Simulation summary

With GGA-PBEsol, we obtain for Ti$_{2}$CoPtSi$_{2}$ (P2$_{1}$/m) (+2.4% uniaxial strain along [100]) an electronic density of states near the Fermi level (within about 0.4 eV) of 0.650 states/eV per atom, a strain energy of 5.229 meV/atom and a σ$_{uniaxial}$ (tensile > 0) of 5.336 GPa. With GGA-PBEsol, we obtain for SnSiO$_{4}$ (C2) (+0.8% uniaxial strain along [010]) (remark: doubtful) a hole conductivity effective mass (directional harmonic mean) of 6.668 m0. Calculations on L12 NiPt$_{3}$ with r²SCAN yield a magnetic moment per atom of 0.00 μ_B/atom. Calculations on HfSiO4 (Cmmm) (-2% biaxial strain in the (001) plane) with GW (G₀W₀@PBE) yield a computed band-gap energy of 3.92 eV. Measurements on unstrained HfSiO4 (amorphous) find a band gap of 6.0 eV. With GGA-PBEsol, we obtain for In$_{2}$PSb (R3m) (at 1 GPa) a length of lattice vector a of 4.339 Å, a c-axis lattice parameter of 21.39 Å, a theoretical density of 5.461 g/cc, an average nearest-neighbor distance of 2.598 Å, a distance from indium to the closest atom in its first coordination shell of 2.527 Å and a distance from indium to the furthest atom in its first coordination sphere of 2.791 Å. With GGA-PBE, we obtain for CdMgZn2Se4 (P-42m) (+0.8% biaxial strain in the (110) plane) (remark: doubtful) a static relative permittivity of 10.2. With GGA-PBE, we obtain for ZnGeSe$_{2}$ (R-3m) an atomic volume of 21.1 Å³ per atom. With GGA-PBE, we obtain for beta-SnS (Cmcm) (remark: doubtful) a computed direct band gap of 0.952 eV. In the lab, SnS (α, orthorhombic) shows a smallest direct gap of 1.3 eV. With PET-OMat-S (machine-learned potential), we obtain for Pd$_{3}$Ge (Pm-3m) an atomic volume of 15.2 Å³ per atom. With r²SCAN, we obtain for WC-type TaN (+1% biaxial strain in the (0001) plane) an atomic volume of 10.9 Å³ per atom. In the lab, unstrained TaN (P-6m2) shows a volume of 10.78 Å³/atom (diffraction). With SevenNet-0 (machine-learned potential), we obtain for BaSc2HfO6 (I-42m) (remark: without LO-TO splitting) a highest Γ-point phonon frequency of 699 cm-1. Calculations on PbCuTiO$_{4}$ (I4mm) with GGA-PBE yield a computed band-gap energy of 0.00 eV. With SCAN, we obtain for Hf$_{2}$IrAgSn$_{2}$ (R3m) (-0.8% uniaxial strain along [1-100]) a computed band-gap energy of 0.94 eV. With GGA-PBE, we obtain for cubic ZrO$_{2}$ (Fm-3m) a length of lattice vector a of 5.122 Å, a theoretical density of 6.092 g/cc and an average nearest-neighbor distance of 2.218 Å. As measured, it has a = 5.07 Å (fluorite) and a density of 5.89 g/cm³ (cubic, single crystal, synthetic gem cubic zirconia). With GGA-PBEsol, we obtain for Cs$_{3}$ScCl$_{6}$ (Fm-3m) (remark: doubtful) a hole conductivity effective mass (directional harmonic mean) of 3.405 m0. Calculations on Ba$_{2}$YInSe$_{5}$ (Cmc2$_{1}$) (+4.5% biaxial strain in the (001) plane) with r²SCAN yield an atomic volume of 31.8 Å³ per atom. When unstrained Ba2YInSe5 (Cmc21) is measured, the volume is 29.37 Å³/atom (153 K, diffraction). Calculations on WMoO6 (Fm-3m) (-2.4% biaxial strain in the (001) plane) with PET-OMAD-S (machine-learned potential) yield an atomic volume of 13.1 Å³ per atom. Calculations on a 2D slab of YSnSbS$_{4}$ (on the lattice of ScSnSbS4) with WC (remark: doubtful) yield an ionisation energy of 5.42 eV. With PET-OMat-S (machine-learned potential), we obtain for SnSi$_{6}$C$_{7}$ (R3m) (+2% biaxial strain in the (0001) plane) an atomic volume of 11.7 Å³ per atom. With PBE0@PBE, we obtain for a 2D slab of InGaS$_{2}$ (on the lattice of InGaSe2) a computed band-gap energy of 2.48 eV. With RPBE, we obtain for GeScSbS4 (I-4m2) an atomic volume of 23.4 Å³ per atom. Calculations on BaTaO$_{3}$ (Pm-3m) with MACE-MPA-0 (machine-learned potential) yield a Voigt–Reuss–Hill shear modulus of 72.08 GPa, a modulus of elasticity (Hill average) of 188.4 GPa, an elastic tensor component C$_{11}$ of 297.0 GPa, an elastic tensor component C$_{12}$ of 95.18 GPa, an elastic tensor component C$_{44}$ of 57.40 GPa and a ν$_{VRH}$ of 0.307. Calculations on ScAl$_{2}$BN$_{4}$ (Cm) with r²SCAN+rVV10 yield a hole conductivity effective mass (directional harmonic mean) of 0.891 m0. Calculations on Co$_{2}$FeAl (Fm-3m) (+1.5% uniaxial strain along [001]) with revTPSS (remark: doubtful) yield an electronic density of states near the Fermi level (within about 0.2 eV) of 0.233 states/eV per atom and a degree of spin polarisation around E$_{F}$ of 81.86 %.